Calculated properties

| Compound | Symmetry | System | expt. | Method | Remark | Result |
|---|---|---|---|---|---|---|
| Al3Ga2P2As3(0 1 0) | Cm | 4.0 Å film | - | DFT-PBEsol | - | VBM depth below vacuum 5.63 eV |
| D022 Al3Ti | I4/mmm | mercury-for-aluminum substitution (Hg_Al) (site 2 of 2), 1 in 27 | - | SCAN | - | density of states within about 0.4 eV of the Fermi energy 0.456 states/eV per atom |
| Ga4AlP4As | Imm2 | (100) surface, 7.8 Å film | - | MS2 | - | VBM depth below vacuum 5.53 eV |
| Pb4C3Ge | P3m1 | - | - | DFT-PBE | - | volume per atom 22.3 Å3/atom |
| HfZr3O8 | Pmm2 | Nb substituting for Zr (site 1 of 2), 1 in 6 | - | revPBE | - | theoretical largest energy gap near the Fermi level 3.246 eV; theoretical occupied-unoccupied gap 0.000 eV |
| In4ZnCdO8 | F-43m | neutral zinc on the indium site (Zn_In), 28-atom cell | - | DFT-PBE | - | average outward relaxation of the first-neighbor shell around the defect -0.054 angstrom; greatest distance moved by any host atom 0.091 angstrom |
| ordered ZnS0.75Te0.25(11-20) | P3m1 | 5.9 Å film | - | DFT-r2SCAN | doubtful: it includes the strain energy of another functional's geometry | specific surface energy 0.38 J/m2 |
| Si4C3Ge(0 1 0) | Cm | 8.0 Å film | - | revPBE | doubtful: it includes the strain energy of another functional's geometry | specific surface energy 0.83 J/m2 |
| marcasite-type RuAs2 | - | neutral arsenic on the ruthenium site (As_Ru), 24-atom cell, Ru-rich | - | DFT-PBEsol | - | ΔEf 4.49 eV |
| GaLiNa2As2(1 1 0) | Cmce | 4.6 Å film | - | PBE0@PBE | - | electron affinity (EA) 2.46 eV |
| ZrMoIr2Si2 | Pmn21 | (100) surface, 5.7 Å film | - | DFT-r2SCAN | - | density of states within about 0.2 eV of the Fermi energy 0.658 states/eV per atom |
| As | - | (11-20) film, about 10 Å thick | - | DFT-HSE06 | doubtful | work function 4.88 eV |
| ordered Sn0.5Ge0.5Se | P2_1/m | free-standing 2D crystal, 4 layers | - | DFT (LDA) | - | electron affinity (EA) 4.34 eV |
| Sn2SiGe3 | P3m1 | neutral tin on the silicon site (Sn_Si) (next to 4 Sn), 36-atom cell, from the pure elements | - | DFT-PBEsol | doubtful | ΔEf 0.02 eV |
| beta-HgS | F-43m | - | volume 25.05 Å³/atom (diffraction) | DFT-PBEsol | - | volume per atom 25.5 Å3/atom |
| Bi2O2Se | I4/mmm | neutral selenium on the bismuth site (Se_Bi), 25-atom cell | - | DFT-PBEsol | doubtful | net spin magnetisation per cell 0.403 μB; maximum atom-resolved spin moment 0.128 μB |
| TaCo2 | Fd-3m | Ni substituting for Co, 1 in 16 | - | r2SCAN+rVV10 | - | density of states within about 0.4 eV of the Fermi energy 1.095 states/eV per atom; spin polarization near EF -3.83 %; maximum atom-resolved spin moment 1.402 μB |
| Mo3Ta3N4(1 1 0) | P4mm | 6.5 Å film | - | PET-OMat-S (machine-learned potential) | - | specific surface energy 1.84 J/m2 |
| Zn4SSe3 | R3m | - | - | DFT-r2SCAN | - | theoretical minimum vertical band gap 1.977 eV |
| ZrN | - | thin (10-10)-oriented layer, about 11 Å thick, with P for the outermost N | - | DFT-PBEsol | - | mean nearest-neighbour distance 2.313 angstrom; vertical distance between the top and bottom atoms 11.16 angstrom; nearest-neighbour distance from a substitution site to the rest of the slab 2.601 angstrom |
| Ti2La2O7 pyrochlore | - | - | Ti2La2O7 (P21): density 5.6 g/cm³ | DFT-r2SCAN | - | lattice parameter along the a axis 10.43 angstrom; volumetric mass density 5.685 g/cm^3; mean nearest-neighbour distance 2.065 angstrom; Ti–neighbour distance averaged over the 6 closest atoms 1.992 angstrom |
| TiSnS4 | P-3m1 | vanadium-for-titanium substitution, 1 in 4 | - | HSEsol | doubtful | theoretical largest energy gap near the Fermi level 0.535 eV; net spin magnetisation per cell 1.017 μB |
| Na2BrCl | P4/mmm | - | - | DFT-PBE | - | ⟨ε∞⟩ 2.655; direction-averaged n(0) 1.629; birefringence (ne − no) -0.003 |
| ordered Ta0.75Nb0.25S2 | Pmm2 | chlorine-for-sulfur substitution (Cl_S) (site 1 of 4), 1 in 16 | - | optB88-vdW | - | density of states within about 0.4 eV of the Fermi energy 0.556 states/eV per atom |
| GaSe | P-6m2 | - | formation enthalpy -159 kJ/mol (298 K) | DFT (LDA) | - | formation energy -0.55 eV atom⁻¹ |
| Al2GaSb2As(1 0 0) | Imm2 | 10.7 Å film | - | PBE+D3 | - | electron affinity (EA) 4.03 eV |
| Ge2SbGaTe5 | P3m1 | neutral vacancy on the antimony sublattice (V_Sb), 36-atom cell, from the pure elements | - | vdW-DF-cx | doubtful: it includes the strain energy of another functional's geometry | ΔEf 1.17 eV |
| SiSn | Cm | (010) surface, 8.4 Å film, hydrogen-capped | - | PET-MAD-S 1.6 (machine-learned potential) | - | surface formation energy with respect to the bulk and H2 molecules 0.326 J/m2 |
| VWS4 | P-6m2 | - | - | DFT-PBE | - | density of states within about 0.4 eV of the Fermi energy 0.270 states/eV per atom; spin polarization near EF -23.03 %; maximum atom-resolved spin moment 0.920 μB |
| Al2Ga4SbAs5 | P3m1 | beryllium-for-aluminum substitution (Be_Al) (site 2 of 2), 12.5% Be | - | DFT-PBEsol | - | lattice parameter along the a axis 4.020 angstrom; unit cell dimension c 20.02 angstrom; mean dopant–neighbour distance over the 4 closest atoms 2.296 angstrom; volumetric strain based on volume per atom -1.586 % |
| NiFe4 | - | thin (001)-oriented layer, about 7 Å thick, with W for the outermost Fe | - | DFT-r2SCAN | doubtful | work function 4.80 eV |
| fluorite-type CoSi2(1 1 1) | Fm-3m | 15.5 Å film | - | DFT (LDA) | - | density of states within about 0.2 eV of the Fermi energy 0.483 states/eV per atom |